| Compound | Space group | System | observed | Functional | Result |
|---|---|---|---|---|---|
| Al2NP | P-6m2, No. 187 | - | - | PBE+D3(BJ) | lowest optical phonon at the zone centre (negative if imaginary) -308.3 cm⁻¹ |
| AsAlN2 | P3m1, No. 156 | - | - | DFT-PBEsol | lowest optical phonon at the zone centre (negative if imaginary) -39.97 cm⁻¹ |
| gallium zinc indium oxide (GaZnInO4) | R3m, No. 160 | - | - | DFT (r2SCAN) | lowest optical phonon at the zone centre (negative if imaginary) 90.05 cm⁻¹ |
| 4H-SiC | - | +3.6% (0001) biaxial strain | unstrained SiC (4-layer polytype, P63mc): electronic permittivity = 6.78 (along c, fit to measured refractive indices) | DFT-PBE | lowest optical phonon at the zone centre (negative if imaginary) 189.9 cm⁻¹; mean electronic relative permittivity 7.311 |
| In2Al2AsSb3 | Pmm2 | +1.6% biaxial strain in the (100) plane, other dimensions held | - | PET-OMAD-S (machine-learned potential) | lowest optical phonon at the zone centre (negative if imaginary) 42.57 cm⁻¹ |
| rock-salt MgS | Fm-3m, No. 225 | applied [001]–[110] shear of +5.4% | unstrained MgS (Fm-3m): refractive index = 2.271 (at 589 nm, 298 K); unstrained MgS (rock-salt, Fm-3m): electronic permittivity = 5.11 | DFT (r2SCAN) | lowest optical phonon at the zone centre (negative if imaginary) 235.8 cm⁻¹; mean electronic relative permittivity 4.910; long-wavelength refractive index (mean over directions) 2.216 |
| Rb3K3Ag2O2 | P-4m2 | - | - | AM05 | lowest optical phonon at the zone centre (negative if imaginary) 36.86 cm⁻¹ |
| ordered Mg0.75Zn0.25O | Pm-3m, No. 221 | uniaxial ε_[111] = +2.4%, ε⊥ = 0 | - | DFT-PBEsol | lowest optical phonon at the zone centre (negative if imaginary) 174.3 cm⁻¹; mean electronic relative permittivity 3.768; long-wavelength refractive index (mean over directions) 1.941; birefringence (extraordinary less ordinary index) 0.014 |
| magnesium gallium phosphide (MgGa5P4) | R3m, No. 160 | - | - | GFN1-xTB (tight binding) | lowest optical phonon at the zone centre (negative if imaginary) 28.08 cm⁻¹ |
| intermetallic Co2PtNi | C2/m, No. 12 | - | - | EAM (force field) | lowest optical phonon at the zone centre (negative if imaginary) 105.1 cm⁻¹ |
| titanium telluride (TiTe2) | Fd-3m, No. 227 | lattice parameters set to SnTe2 values | - | PET-OMAD-S (machine-learned potential) | lowest optical phonon at the zone centre (negative if imaginary) 55.50 cm⁻¹ |
| ZrGeSi2O8 | C2/m | - | - | SevenNet-0 (machine-learned potential) | lowest optical phonon at the zone centre (negative if imaginary) 114.2 cm⁻¹ |
| IrNiSi | Amm2 | - | - | MACE-MPA-0 (machine-learned potential) | lowest optical phonon at the zone centre (negative if imaginary) 70.38 cm⁻¹ |
| ordered Ge0.75Si0.25 | P-4m2, No. 115 | -1.5% axial strain in the [100] direction | - | GFN1-xTB (tight binding) | lowest optical phonon at the zone centre (negative if imaginary) 68.77 cm⁻¹ |
| TlBiTeSe | C2/m, No. 12 | - | - | MACE-MPA-0 (machine-learned potential) | lowest optical phonon at the zone centre (negative if imaginary) 31.86 cm⁻¹ |
| ordered GaAs0.875P0.125 | P3m1, No. 156 | -1.6% (0001) biaxial strain | - | PET-MAD-S 1.6+D3(BJ) (machine-learned potential) | lowest optical phonon at the zone centre (negative if imaginary) 31.00 cm⁻¹ |